DFT results

YScTl2Se4 (space group P1); PET-MAD-S 1.6 (machine-learned potential); energy of formation -1.56 eV/atom
CuAlS2 (space group R3m); r2SCAN; energy of formation -0.87 eV/atom
MoSe2 (molybdenum(IV) selenide) (space group R-3m); r2SCAN+rVV10; energy of formation -0.50 eV/atom; vs observed: MoSe2 (P63/mmc): formation enthalpy = -234.2 kJ/mol (powder, 298.15 K, fluorine-combustion calorimetry)
BiSbSTe2 (space group Imm2); HSE06 (remark: doubtful: it includes the strain energy of another functional's geometry); energy of formation 0.07 eV/atom
HfTiCSi (space group Pm); r2SCAN-L (remark: doubtful: it includes the strain energy of another functional's geometry); energy of formation -0.75 eV/atom
CsNa2Sb (space group Fm-3m); HSE06; energy of formation -0.43 eV/atom
MgVS2 (space group C2/m); r2SCAN; energy of formation -1.44 eV/atom
Ca2ScPt7P3 (space group I-4m2); HSE06; energy of formation -1.20 eV/atom
P3S3O2 (space group I4/mmm); rev-vdW-DF2; energy of formation -0.30 eV/atom
V2ZrPd4Ge2Si2 (space group Immm); HSE06 (remark: doubtful); energy of formation -0.75 eV/atom
TiWRuCo3 (space group R3m); MACE-MPA-0 (machine-learned potential); energy of formation -0.09 eV/atom
Pb6CdSnSe8 (space group P2/m); PBEsol; energy of formation -0.51 eV/atom
TiNi2Pd2Cu3 (space group P4mm); PET-OMat-S (machine-learned potential); energy of formation -0.27 eV/atom
CoRhAl (space group F-43m); SOGGA; energy of formation 0.03 eV/atom
In2GaSb3 (space group C2/m); PET-OMat-S (machine-learned potential); energy of formation 0.02 eV/atom
Pd4Cu5 (space group I4/mmm); MACE-MPA-0 (machine-learned potential); energy of formation -0.09 eV/atom
Ga2Si2O7 (space group C2/m); r2SCAN; energy of formation -2.57 eV/atom
KAg2BiCl6 (space group R-3); LDA (remark: doubtful: it includes the strain energy of another functional's geometry); energy of formation -1.09 eV/atom
YTaN2 (space group P3m1), ordered, space group P3m1, 38% unlike pairs; r2SCAN; energy of formation -1.56 eV/atom
SrRh2O6 (space group P-31m); r2SCAN (remark: doubtful); energy of formation -1.32 eV/atom
BaMgBiF (space group P4/nmm); r2SCAN; energy of formation -2.11 eV/atom
1T''-vanadium(IV) telluride (space group C2/m); r2SCAN+rVV10 (remark: doubtful: it includes the strain energy of another functional's geometry); energy of formation -0.38 eV/atom
YSc2InAs (space group P4/mmm); SevenNet-0 (machine-learned potential); energy of formation -0.49 eV/atom
Hf2PtS4Te2 (space group P3m1); r2SCAN+D3(BJ); energy of formation -1.22 eV/atom